Simulation summary

We ran DFT-PBEsol on Ba3HfZr2O9 (space group Cmmm) (fixed Pb3HfZr2O9 cell) and found that its mean distance to the closest neighbouring atom is 2.232 Å and its mean distance between the Ba site and its first-shell neighbors is 2.920 Å.
When ordered Mg0.5Cd0.5Te (space group P-4m2) (uniaxial strain ε = +1.2% along [001]) is calculated with PBE+D3(BJ), the volume is 34.5 A^3/atom.
We ran MACE-MPA-0 (machine-learned potential) on CaZn3S4 (space group Amm2) and found that its volume is 23.9 A^3/atom.
Experimentally, TiNiGa (P-62m) has a volume of 14.08 Å³/atom (diffraction). We ran SevenNet-0 (machine-learned potential) on TiNiGa (space group P-62m) and found that its volume is 14.0 A^3/atom.
When Pb2ZrTiO6 (space group Pmm2) is calculated with DFT-PBEsol (remark: doubtful), the directional harmonic mean hole mass ⟨1/mh*⟩⁻¹ is 0.518 m_e.
When K4CdP2 (space group R-3m) is calculated with DFT-PBEsol (remark: doubtful), the direction-averaged optical dielectric constant is 4.983 and the mean long-wavelength refractive index is 2.232.
When Tl2SnCl6 (Fm-3m) is measured, the volume is 27.53 Å³/atom (diffraction). When Tl2SnCl6 (space group Fm-3m) is calculated with DFT-PBE, the volume is 30.1 A^3/atom.
Measurements on SnS0.25Se0.75 (alloy, Pnma) find a band gap of 0.99 eV (77 K). When ordered SnS0.25Se0.75 (space group Pm) is calculated with HSE06@PBE, the calculated direct band gap is 1.295 eV.
When MgZn2O3 (space group P6_3mc) is calculated with MACE-MPA-0 (machine-learned potential), the energy relative to the P3m1 phase is 1.03 meV/atom.
When a sheet of MgPbO2 (-3% biaxial strain in its plane) is calculated with DFT-PBEsol (remark: doubtful), the ionization energy is 3.85 eV.
When Ca2H3PO6 (space group P-62m) (uniaxial [0001] strain of +3.6%, laterally clamped) is calculated with DFT-r2SCAN, the calculated direct band gap is 2.163 eV.
In the lab, GaTe (monoclinic, C2/m) shows a density of 5.44 g/cm³. When rock-salt GaTe (space group Fm-3m) is calculated with PBE+D3(BJ), the calculated density is 6.694 g/cc, the mean distance to the closest neighbouring atom is 2.903 Å, the a-axis lattice constant is 5.807 Å and the smallest separation between any gallium atom and another atom is 2.903 Å.
Experimentally, CoF3 (R-3c) has a = 5.07, c = 13.3 Å (D0_12). When CoF3 (space group R-3c) is calculated with DFT-PBE (remark: doubtful), the mean distance to the closest neighbouring atom is 1.893 Å, the a-axis lattice constant is 5.022 Å, the c-axis length is 13.02 Å and the Co-site bond length averaged over the 6 nearest neighbours is 1.893 Å.
We ran DFT-PBEsol on HfTiO2S2 (space group Cmmm) (8 GPa) and found that its a-axis lattice constant is 6.574 Å, its unit-cell parameter b is 8.519 Å, its c-axis length is 3.096 Å, its calculated density is 6.176 g/cc, its mean distance to the closest neighbouring atom is 2.119 Å and its shortest O nearest-neighbour distance is 1.966 Å.
When Mg5Zn2O7 (space group R-3m) (uniaxial strain ε = -2.25% along [11-20]) is calculated with CHGNet 0.3.0 (machine-learned potential), the volume is 9.7 A^3/atom.
We ran PET-MAD-S 1.6 (machine-learned potential) on Al2CS (space group R-3m) and found that its lowest zone-center optical phonon frequency (negative if imaginary) is 106.9 cm-1.
We ran PBEsol+D3(BJ) on H2ZnSO5 (space group P-1) (remark: doubtful: the differences between the cells may be largely numerical noise or rounding) and found that its conduction-band effective mass is 0.47 m_e.
We ran TPSS on KTiPCl (space group R3m) (remark: doubtful) and found that its average DOS within approximately ±0.2 eV of the Fermi level is 0.396 states/eV per atom and its near-EF spin polarization is 95.86 %.
Measurements on Si3N4 (Fd-3m) find a formation enthalpy of -776 kJ/mol, or -1.149 eV/atom (powder, oxide melt drop solution calorimetry). When gamma-Si3N4 (space group Fd-3m) is calculated with PET-OMat-S (machine-learned potential), the heat of formation is -1.01 eV atom⁻¹.
When ordered Hf0.5Zr0.5O2 (space group I4_1/a) is calculated with HSE06@PBE, the calculated Eg is 6.29 eV.
We ran DFT-PBEsol on ScCu2InO4 (space group P-3m1) (uniaxial strain ε = +2% along [1-100]) and found that its conduction-band effective mass is 0.48 m_e.
When Ti3Se2O4 (space group C2) (ε_biax = -3% in the (001) plane) is calculated with PBE0, the calculated direct band gap is 3.132 eV.
Experimentally, MgSiN2 (wurtzite-derived orthorhombic, Pna21) has a highest zone-centre phonon of 1026 cm⁻¹ (powder, Raman). When MgSiN2 (space group P3m1) is calculated with DFT-PBEsol (remark: without LO-TO splitting), the highest phonon wavenumber at q = 0 (without LO–TO splitting) is 1039 cm-1.
When Co3Au3InSn (space group Pmm2) is calculated with DFT-PBEsol, the average DOS within approximately ±0.2 eV of the Fermi level is 0.814 states/eV per atom, the near-EF spin polarization is -53.24 % and the largest atomic spin magnetic moment is 1.871 μB.
When A-type Nd2O3 (ε_biax = +1% in the (0001) plane) is calculated with PET-OMat-S (machine-learned potential), the total energy per atom referenced to zero strain is 2.111 meV/atom and the mean biaxial stress (tension positive) is 2.180 GPa.
We ran DFT-PBE on GdHgAl (space group P6_3/mmc) (fixed GdHgPb cell) and found that its mean distance to the closest neighbouring atom is 3.165 Å and its Al-site bond length averaged over the 3 nearest neighbours is 3.006 Å.
We ran DFT (LDA) on Na3LiS4 (space group P-3m1) (+1.2% biaxial strain in the (0001) plane) and found that its total energy per atom referenced to zero strain is 1.534 meV/atom and its mean biaxial stress (tension positive) is 1.068 GPa.
We ran DFT-PBEsol on TiGeSi (space group F222) and found that its longest center-to-vertex distance in the Si coordination polyhedron is 2.809 Å.
We ran DFT-PBE on TiCoIrAl (space group Pmmm) and found that its a-axis lattice constant is 3.299 Å, its unit-cell parameter b is 4.035 Å, its c-axis length is 4.076 Å, its calculated density is 9.974 g/cc, its mean distance to the closest neighbouring atom is 2.606 Å and its shortest Al nearest-neighbour distance is 2.606 Å.
In experiments on Ga0.25Al0.75N (alloy, wurtzite, P63mc), the band gap is 5.25 eV (film, 300 K, deep-UV photoluminescence). We ran GW (G0W0@PBE) on ordered Ga0.25Al0.75N (space group P3m1) (uniaxial strain ε = +0.8% along [0001]) and found that its calculated direct band gap is 4.744 eV.
We ran DFT-PBE on B2 MnZn (biaxially strained by -3.6% in the (001) plane, cell otherwise fixed) (remark: doubtful) and found that its total energy per atom referenced to zero strain is 25.03 meV/atom.
We ran PBE+D3(BJ) on 1T-HfSe2 (sheared by +1.2% between the [11-20] and [0001] axes) (remark: without LO-TO splitting) and found that its highest phonon wavenumber at q = 0 (without LO–TO splitting) is 220 cm-1.